DFT results

Crystal & Symmetry & System & lab value & Method & Remark & Result \\
\hline
CuPt-ordered Ga2PAs & R3m & - & GaP0.5As0.5 (alloy, F-43m): smallest direct gap 2.04 eV (polycrystal, 1e+17 carriers per cm³, 300 K, electroreflectance) & HSE06 & - & computed Eg (direct) 1.607 eV \\
monoclinic Ge8Si7C & Cm & uniaxially strained by -1.6% along [001] & - & LDA & - & average volume per atom 19.3 Å^3/atom \\
tetragonal Ru9Nb2Ta & P4/mmm & uniaxially strained by -0.8% along [110] & - & LDA & - & mean density of states in a window of roughly ±0.4 eV centred on EF 1.117 states/eV per atom \\
trigonal ordered SnS1.5Te0.5 & P3m1 & - & - & PET-OMat-S (machine-learned potential) & doubtful: it includes the strain energy of another functional's geometry & enthalpy of formation -0.03 eV per atom \\
In3GaSe4 & Pm & -3.6% uniaxial strain along [100], other dimensions held & - & PBE+D3(BJ) & - & electron effective mass 0.09 m0 \\
Mo2WN3 & P-6m2 & on the lattice of Mo2CrN3 & - & PBE & - & mean density of states in a window of roughly ±0.2 eV centred on EF 0.482 states/eV per atom \\
rhombohedral MnCdSe2 & R-3m & - & - & LDA & - & mean density of states in a window of roughly ±0.4 eV centred on EF 0.200 states/eV per atom; largest on-site spin moment 4.516 Bohr magnetons \\
YbMg2Bi2 & P-3m1 & +2.4% biaxial strain in the (0001) plane & unstrained YbMg2Bi2 (P-3m1): band gap 0.3 eV (powder, thermal gap from Arrhenius fit of intrinsic resistivity) & PBEsol & - & computed energy band gap 0.00 eV \\
PbGe11 & P3m1 & - & - & PBEsol & - & bulk modulus K 61 GPa \\
ZrSiS & P4/nmm & -1% biaxial strain in the (001) plane & unstrained ZrSiS (tetragonal PbFCl-type, P4/nmm): highest zone-centre phonon 347 cm⁻¹ (single crystal, 300 K, Raman spectroscopy) & LDA & without LO-TO splitting & highest-frequency Γ mode without LO–TO splitting 392 cm⁻¹ \\
SiCN2H5BrCl2 & Pmm2 & at 2 GPa & - & HSE06@PBE & - & computed energy band gap 1.45 eV \\
monoclinic ordered Ga0.75Al0.25P0.5As0.5 & Cm & - & - & SevenNet-0 (machine-learned potential) & - & average volume per atom 22.2 Å^3/atom \\
monoclinic V3MoSe8 & C2/m & - & - & rev-vdW-DF2 & doubtful: it includes the strain energy of another functional's geometry & enthalpy of formation -0.55 eV per atom \\
BP & P63/mmc & +0.5% uniaxial strain along [1-100] & unstrained BP (F-43m): volume 11.68 Å³/atom (diffraction) & LDA & - & average volume per atom 15.5 Å^3/atom \\
HBr phase III & - & - & - & SCAN & - & computed energy band gap 5.21 eV \\
cubic LaAs & F-43m & - & - & PBE+D3 & - & Voigt–Reuss–Hill shear modulus 3.26 GPa; E_Hill 9.54 GPa; ΔE relative to the B1 phase 543.2 meV atom⁻¹ \\